{"compound": "Sr4Sb2Se", "space_group": "I-42d", "method": "G₀W₀@r2SCAN (with r2SCAN's spin-orbit coupling added)", "computed E_g^dir (G0W0+SOC) [eV]": 2.01, "computed ΔE_g (direct minus fundamental, SOC-corrected G0W0) [eV]": 0.00}
{"compound": "tungsten diselenide", "space_group": "P63/mmc", "method": "PBEsol, with HSE06's band energies", "acoustic phonon contribution to electron resistivity (to the nearest 5%) [%]": 25, "momentum relaxation time τ_m of electrons [fs]": 84, "electron mobility along the highest-mobility axis (full matrix elements) [cm²/Vs]": 390, "n-type Seebeck coefficient magnitude predicted by that model for 10¹⁸ carriers/cm³ [μV/K]": 460, "electron density-of-states effective mass (HSE06) [m_0]": 1.33, "μ_n (basal plane) [cm²/Vs]": 340}
{"compound": "Ag2CdGeTe4", "space_group": "I-42m", "method": "DFT (r2SCAN)", "bulk modulus B_0 [GPa]": 43}
{"compound": "hexagonal strontium nickelate", "space_group": "P63/mmc", "method": "DFT (r2SCAN)", "V/N [Å^3/atom]": 11.9}
{"compound": "Zr3Zn3N(110) surface", "space_group": "Fd-3m", "method": "DFT (r2SCAN)", "specific surface energy [J/m²]": 1.93}
{"compound": "scheelite-type lutetium orthovanadate", "space_group": "I41/a", "method": "hybrid DFT (HSE06)", "V/N [Å^3/atom]": 11.4, "lab value": "LuVO4 (I41/amd): volume = 12.80 Å³/atom (298 K, diffraction)"}
{"compound": "K3In13As10", "space_group": "R3m", "system": "temperature: 300", "method": "Boltzmann equation in PET-MAD, on a structure that the potential relaxed and DFT didn't", "coherence fraction κ_C/κ_L at 300 K (MLIP, BTE) [%]": 24.28, "fractional four-phonon scattering rate Γ_4/Γ_tot of heat-carrying phonons at 300 K from the Boltzmann transport equation (BTE) using an ML interatomic potential [%]": 15.0, "phonon mean free path at 50% cumulative lattice thermal conductivity at 300 K (BTE, machine-learning potential) [nm]": 22.7, "lattice thermal conductivity along the a axis at 300 K from the Boltzmann transport equation with a machine learning interatomic potential [W m⁻¹ K⁻¹]": 0.76, "BTE-calculated LTC along the b axis at 300 K using a machine-learning force field (MLFF) [W m⁻¹ K⁻¹]": 0.76, "phonon thermal conductivity along the c axis at 300 K from the BTE with an ML potential [W m⁻¹ K⁻¹]": 0.78}
{"compound": "AgScS2", "space_group": "Pnma", "method": "r2SCANh", "computed energy band gap [eV]": 2.24}